Crystal & Symmetry & System & experiment & Theory & Remark & Result \\
\hline
ordered CdSe$_{0.75}$S$_{0.25}$ & P$\bar{4}$3m & - & - & DFT-PBE & - & theoretical band gap 0.6 eV \\
CuInTe$_{2}$ (copper indium telluride) & I$\bar{4}$2d & - & volume 29.33 Å³/atom (diffraction) & DFT-PBEsol & - & average volume per atom 30 Å³ per atom \\
θ-TaN & P-6m2 & neutral N interstitial, 36-atom cell & - & DFT-PBEsol & - & maximum host-atom displacement Δr$_{max}$ 0.629 Å \\
zinc-blende InSb & F-43m & (110) surface, 4.7 Å film & ionisation energy 4.77 eV (single crystal, (110) face, 300 K, p-type, 5e14 cm-3, photoelectric emission) & PBE+D3(BJ) & - & E$_{vac}$ − E$_{VBM}$ 4.8 eV \\
Zr$_{2}$Si (dizirconium silicide) & I4/mcm & (101) face, 10.3 Å slab & - & AM05 & doubtful: it includes the strain energy of another functional's geometry & surface energy 2.3 J/m^2 \\
Hf3ZrS5Se3 & Pm & sheet, 2 layers & - & rev-vdW-DF2 & doubtful & E$_{vac}$ − E$_{CBM}$ 5.4 eV \\
Fe3Ni2 & I4/mmm & (110) surface, 7.1 Å film & - & DFT-PBEsol & - & net magnetization 1.9 μ_B/atom \\
In3AlS6 & R3 & - & - & DFT-PBEsol & - & electron band mass 0.10 m₀ \\
ordered Mg$_{0.5}$Cd$_{0.25}$Zn$_{0.25}$O & Cmmm & biaxially strained by -2% in the (110) plane & - & vdW-DF-C09 & - & theoretical maximum gap around the Fermi energy 0.228 eV; theoretical energy gap between occupied and unoccupied states 0.228 eV \\
WSiGe & Cmmm & (010) face, 15.9 Å slab & - & DFT (r2SCAN) & - & E$_{vac}$ − E$_{F}$ 4.4 eV \\
NiFe & R-3m & (10-10) surface, 5.7 Å film & - & PET-OMat-S (machine-learned potential) & - & surface energy 2.3 J/m^2 \\
ilmenite-type sodium niobate & - & - & - & DFT (r2SCAN) & - & elastic stiffness coefficient c$_{44}$ 31.07 GPa; Poisson's ratio (Voigt–Reuss–Hill average) 0.286; longitudinal wave speed c$_{L}$ in a polycrystal 5.843 km s⁻¹; aggregate shear-wave velocity V$_{S}$ 3.200 km s⁻¹; θ$_{D}$ from elastic constants 454.0 K \\
TaNbC & P3m1 & Pb substituting for Ta, 25% Pb & - & LAK & - & density of states N(E) averaged over approximately E$_{F}$ ± 0.4 eV 0.332 states/eV per atom \\
Na$_{3}$AsS$_{4}$ (sodium thioarsenate) & P$\bar{4}$2$_{1}$c & - & - & PBE+D3 & - & electron band mass 0.58 m₀ \\
ordered Zr$_{0.5}$Ti$_{0.5}$Si & Pmn2$_{1}$ & (100) face, 3.7 Å slab & - & rev-vdW-DF2 & - & E$_{vac}$ − E$_{F}$ 4.2 eV \\
MnAs & Pnma & (001) surface, 8.9 Å film & - & MACE-MPA-0 (machine-learned potential) & - & surface energy 1.0 J/m^2 \\